Formula, Symmetry, Theory, Result, expt.
Ti₃SiC₂ MAX phase, -, HSEsol, G (polycrystalline average) 166 GPa; E_iso 396 GPa; polycrystalline Poisson's ratio ν 0.192; C11 425 GPa; C12 102 GPa; C13 115 GPa, "shear modulus = 144 GPa (polycrystal, 298 K, resonant ultrasound spectroscopy), Young's modulus = 330 GPa (polycrystal), Poisson's ratio = 0.192"
Li2 Se4 Sn1 Zn1, Pc, "r2SCAN, corrected for spin-orbit coupling", formation energy per atom -0.95 eV per atom, -
K1 S4 Si1 Yb1, P2₁, r2SCANh, cell volume per atom 24.4 Å^3/atom, "volume = 24.10 Å³/atom (298 K, diffraction)"
C1 Cs1 N1 S1, Pnma, SCAN, computed Eg 4.76 eV, -